tetragonal MgZnC<sub>4</sub>N<sub>4</sub>S<sub>4</sub> in #82 was studied in PBEsol (remark: without LO-TO splitting), where its top optical phonon equals 2169 cm⁻¹.
tetragonal Y<sub>2</sub>ScInO in #123 was studied in MACE-MPA-0 (machine-learned potential) (remark: without LO-TO splitting), where its top optical phonon equals 335 cm⁻¹.
orthorhombic B<sub>3</sub>NP<sub>2</sub> in #44 (+3.6% uniaxial deformation along [001]) was studied in PBEsol (remark: without LO-TO splitting), where its top optical phonon equals 945 cm⁻¹.
In the lab, unstrained InAs (F-43m) shows a highest zone-centre phonon of 214.8 cm⁻¹. Within HISS, B1 indium(III) arsenide (-4.5% uniaxial deformation along [110]) (remark: without LO-TO splitting) is found to have a top optical phonon of 126 cm⁻¹.
orthorhombic NbZr<sub>2</sub>C in #63 (+2% (010) biaxial strain) was studied in PET-OMat-S (machine-learned potential) (remark: without LO-TO splitting), where its top optical phonon equals 453 cm⁻¹.
Within MACE-MPA-0 (machine-learned potential), hexagonal W<sub>4</sub>MoN<sub>5</sub> in #187 (remark: without LO-TO splitting) is found to have a top optical phonon of 582 cm⁻¹.
Sn4SSe2Te in C2/m was studied in optB88-vdW (remark: without LO-TO splitting), where its top optical phonon equals 156 cm⁻¹.
Within PET-MAD-S 1.6 (machine-learned potential), monoclinic Zr<sub>3</sub>NbPd<sub>8</sub> in #12 (remark: without LO-TO splitting) is found to have a top optical phonon of 216 cm⁻¹.
Within MACE-MPA-0 (machine-learned potential), orthorhombic Ta<sub>4</sub>Nb<sub>4</sub>MnFe in #65 (+0.8% uniaxial deformation along [010]) (remark: without LO-TO splitting) is found to have a top optical phonon of 245 cm⁻¹.
Within BEEF-vdW, monoclinic Rb<sub>2</sub>AuAgSe<sub>2</sub> in #12 (remark: without LO-TO splitting) is found to have a top optical phonon of 234 cm⁻¹.
rhombohedral Sc<sub>4</sub>In<sub>2</sub>YN<sub>7</sub> in #160 was studied in PBEsol (remark: without LO-TO splitting), where its top optical phonon equals 616 cm⁻¹.
Within LDA, Hf2CN4 in P-3m1 (remark: without LO-TO splitting) is found to have a top optical phonon of 2126 cm⁻¹.
Within r2SCAN, Ag2Al2Se2TeS in P1 (at 2 GPa) (remark: without LO-TO splitting) is found to have a top optical phonon of 429 cm⁻¹.
In the lab, CaCuO2 (infinite-layer, P4/mmm) shows a highest zone-centre phonon of 573 cm⁻¹ (film, 300 K, infrared reflectivity). infinite-layer CaCuO<sub>2</sub> (+1% uniaxial deformation along [100]) was studied in r2SCAN (remark: without LO-TO splitting), where its top optical phonon equals 613 cm⁻¹.
Within LDA, rhombohedral Li<sub>2</sub>TaBiO<sub>6</sub> in #146 (remark: without LO-TO splitting) is found to have a top optical phonon of 773 cm⁻¹.
trigonal Cd<sub>5</sub>ZnS<sub>5</sub>Se in #156 was studied in PBEsol (remark: without LO-TO splitting), where its top optical phonon equals 317 cm⁻¹.
rhombohedral Pb<sub>3</sub>CdS<sub>2</sub>Se<sub>2</sub> in #160 (-3% uniaxial deformation along [11-20]) was studied in PET-OMAD-S (machine-learned potential) (remark: without LO-TO splitting), where its top optical phonon equals 223 cm⁻¹.
trigonal SnGe in #156 (at 3 GPa) was studied in HSE06 (remark: without LO-TO splitting), where its top optical phonon equals 259 cm⁻¹.
tetragonal LaAs<sub>2</sub>O<sub>4</sub>Br in #123 was studied in r2SCAN (remark: without LO-TO splitting), where its top optical phonon equals 532 cm⁻¹.
trigonal TlSbTeO<sub>6</sub> in #149 was studied in r2SCAN (remark: without LO-TO splitting), where its top optical phonon equals 676 cm⁻¹.
tetra-auricupride (AuCu) (+2% [100] uniaxial strain, lateral dimensions fixed) was studied in EAM (force field) (remark: without LO-TO splitting), where its top optical phonon equals 205 cm⁻¹.
Within LDA, monoclinic ScPS<sub>2</sub>Se<sub>2</sub> in #5 (remark: without LO-TO splitting) is found to have a top optical phonon of 561 cm⁻¹.
trigonal MgZn<sub>2</sub>SSe<sub>2</sub> in #156 (lattice parameters set to MgCd<sub>2</sub>SSe<sub>2</sub> values) was studied in PBEsol (remark: without LO-TO splitting), where its top optical phonon equals 266 cm⁻¹.
Within PBEsol, trigonal TiV<sub>3</sub>In<sub>2</sub>C<sub>2</sub> in #156 (remark: without LO-TO splitting) is found to have a top optical phonon of 690 cm⁻¹.
Within PBEsol, tetragonal CaPd<sub>2</sub>SiAs in #107 (remark: without LO-TO splitting) is found to have a top optical phonon of 367 cm⁻¹.
Within PBEsol, rhombohedral PbB<sub>2</sub>SnO<sub>6</sub> in #148 (remark: without LO-TO splitting) is found to have a top optical phonon of 1216 cm⁻¹.
orthorhombic Ir<sub>6</sub>Zn<sub>3</sub>ZrAl<sub>2</sub> in #71 (+1.5% (100) biaxial strain) was studied in PBEsol (remark: without LO-TO splitting), where its top optical phonon equals 316 cm⁻¹.
Within PBEsol, KInO2 in P63/mmc (remark: without LO-TO splitting) is found to have a top optical phonon of 495 cm⁻¹.
Within r2SCAN+D3(BJ), orthorhombic yttrium sulfide fluoride in #62 (-1% (001) biaxial strain) (remark: without LO-TO splitting) is found to have a top optical phonon of 476 cm⁻¹.
rhombohedral CsRb<sub>2</sub>Au<sub>3</sub>As<sub>2</sub> in #166 was studied in r2SCAN (remark: without LO-TO splitting), where its top optical phonon equals 217 cm⁻¹.
Within PBEsol, rhombohedral ThCdNAs in #166 (-0.75% uniaxial deformation along [11-20]) (remark: without LO-TO splitting) is found to have a top optical phonon of 522 cm⁻¹.
orthorhombic barium zirconium sulfide in #65 was studied in PBEsol (remark: without LO-TO splitting), where its top optical phonon equals 387 cm⁻¹.